Simulation summary

With DFT-PBEsol, we obtain for Ti substituting for Ta in ferroelectric LiTaO3 (R3c) (1 in 8) a substitution energy of 2.42 eV.
With DFT (r2SCAN), we obtain for the (010) facet of ordered Sn<sub>0.25</sub>Si<sub>0.75</sub> (Fmm2) (19.3 Å film with H-terminated surfaces) a surface energy relative to the bulk and H2 molecules of 0.320 J/m².
With DFT-PBEsol, we obtain for the (110) surface of HfOs (Pm-3m) (11.4 Å film) a work function of 4.61 eV.
Calculations on AlMgO<sub>4</sub>Sc (R3m) with DFT-PBE yield a calculated smallest direct gap of 4.272 eV.
Calculations on AgAu<sub>3</sub>Cu<sub>2</sub>Sn<sub>2</sub> (Pm) with WC yield a formation energy of -0.03 eV/atom.
Calculations on the (001) facet of NbO<sub>4</sub>Ti (P2<sub>1</sub>/c) (film 7.6 angstroms in thickness) with DFT-PBE (remark: doubtful) yield a magnetic moment of 0.17 μB/atom.
With DFT-PBE, we obtain for a neutral Na vacancy (site 2 of 2) in Na3LiAl4O8 (C2) (32-atom cell) a net spin moment of the cell of 1 μB and a largest spin moment on one atom of 0.148 μB.
With DFT-PBE, we obtain for rhodochrosite (manganous carbonate) (No. 167) a largest spin moment on one atom of 4.194 μB. When MnCO3 (R-3c) is measured, the ordered moment is 5 μB (calcite, for Mn).
With DFT (LDA), we obtain for a neutral cadmium vacancy in wurtzite CdS (P6<sub>3</sub>mc) (36 atoms per supercell) (remark: doubtful: the moment doesn't fit the electron count, so bands are partly filled on this k-mesh) a net spin moment of the cell of 0.500 μB and a largest spin moment on one atom of 0.120 μB.
With MACE-MPA-0+D3(BJ) (machine-learned potential), we obtain for bromine at the sulfur position in 1T-HfS<sub>2</sub> (-3% (0001) epitaxial strain, dopant fraction 1/18) a substitution energy of -0.16 eV.
With HSEsol, we obtain for a sheet of BiSb<sub>3</sub>Te<sub>6</sub> (Cm) (1 monolayer) an ionization potential of 5.35 eV.
With DFT-PBEsol, we obtain for the (001) facet of Pt2Mo-type Ni<sub>2</sub>V (film 15.0 angstroms in thickness) a mean distance to the nearest neighbour of 2.473 Å, a distance between the film's outermost nuclei of 13.65 Å and a shortest distance between two atoms of 2.468 Å.
With DFT-PBE, we obtain for the (11-20) facet of ordered In<sub>0.2</sub>Ga<sub>0.8</sub>P<sub>0.6</sub>As<sub>0.4</sub> (R3m) (film 7.9 angstroms in thickness) an electron affinity of 3.91 eV.
With DFT-PBEsol, we obtain for the neutral gallium self-interstitial in ordered Ga<sub>0.75</sub>Al<sub>0.25</sub>P (Pmm2) (32 atoms per supercell) a largest shift of a host atom of 0.266 Å.
Calculations on the (010) surface of TiIrSi2 (P21/m) (6.0 Å film) with PET-MAD-S 1.6 (machine-learned potential) yield a surface energy of 1.54 J/m2.
With DFT-PBEsol, we obtain for C<sub>5</sub>GeSi<sub>4</sub>Sn<sub>2</sub> (Cm) a density of states within about 0.4 eV of the Fermi level of 0.130 states/eV per atom.
With optB86b-vdW, we obtain for a sheet of HfZrTaSe6 (Cm) (2 layers) a calculated band gap of 0.00 eV.
Calculations on Cl<sub>4</sub>Nb (C2/m) with PBE+D3(BJ) yield a volume of 24.1 Å³/atom. Measurements on Cl4Nb (C2/m) find a volume of 24.57 Å³/atom (diffraction).
With DFT-PBE, we obtain for the (100) facet of CuTi (Pnma) (film 7.8 angstroms in thickness) a density of states within about 0.2 eV of the Fermi level of 1.482 states/eV per atom.
With SevenNet-0 (machine-learned potential), we obtain for jadeite (AlNaO<sub>6</sub>Si<sub>2</sub>) (C2/c) a formation energy of -2.78 eV/atom. When it is measured, the formation enthalpy is -3032.8 kJ/mol (jadeite, 298 K).
Calculations on the (0001) surface of MoPb2 (P6222) (5.0 Å film) with DFT (r2SCAN) yield a surface energy of 0.09 J/m2.
With PBE+D3(BJ), we obtain for phosphorus at the selenium position (site 3 of 4) in MoNbSe<sub>8</sub>W<sub>2</sub> (P-6m2) (sublattice concentration 1/24) a lattice constant a of 3.314 Å, a lattice constant c of 25.20 Å, a mean distance from the doped site to its 3 nearest neighbours of 2.421 Å and a change in volume per atom of -0.706 %.
With PBE+U, we obtain for MnO<sub>4</sub>W (P2/c) a magnetic moment of 0.83 μB/atom.
Calculations on InLi<sub>4</sub>Na<sub>2</sub>Sb (R-3m) with MACE-MPA-0 (machine-learned potential) yield an elastic constant C44 of 17.31 GPa.
With MACE-MPA-0 (machine-learned potential), we obtain for the (11-20) facet of ordered Sn<sub>0.25</sub>Ge<sub>0.75</sub> (R3m) (8.4 Å film with H-terminated surfaces) a surface energy relative to the bulk and H2 molecules of 0.321 J/m².
Calculations on a neutral Ga vacancy (next to 4 N) in Ga2NP (P3m1) (32-atom cell) with DFT (LDA) (remark: doubtful: the moment doesn't fit the electron count, so bands are partly filled on this k-mesh) yield a net spin moment of the cell of 1.749 μB and a largest spin moment on one atom of 0.178 μB.
With GFN1-xTB (tight binding), we obtain for wurtzite AlAs (P63mc) a volume of 21.7 Å³/atom. Measurements on AlAs (F-43m) find a volume of 22.67 Å³/atom (diffraction).
With SCAN, we obtain for a sheet of 24H-CdI<sub>2</sub> (4 monolayers) an ionization potential of 6.59 eV.
With DFT (LDA), we obtain for Cl<sub>6</sub>Cs<sub>2</sub>Sn (Fm-3m) a lattice constant a of 10.01 Å. Measurements on it find a = 10.355 Å (K2PtCl6 type).
With DFT-PBEsol, we obtain for the (10-10) surface of CrFeSb2 (P-3m1) (13.6 Å film) a mean distance to the nearest neighbour of 2.564 Å, a distance between the film's outermost nuclei of 12.47 Å and a shortest distance between two atoms of 2.530 Å.
Calculations on the (100) facet of AlAs<sub>3</sub>Ga<sub>2</sub> (Imm2) (film 6.1 angstroms in thickness) with HSE06@PBE yield an ionization potential of 5.52 eV.
With DFT-PBEsol, we obtain for the (100) facet of Ga<sub>2</sub>InN<sub>3</sub> (Cmc2<sub>1</sub>) (film 5.0 angstroms in thickness) a surface energy of 1.80 J/m2.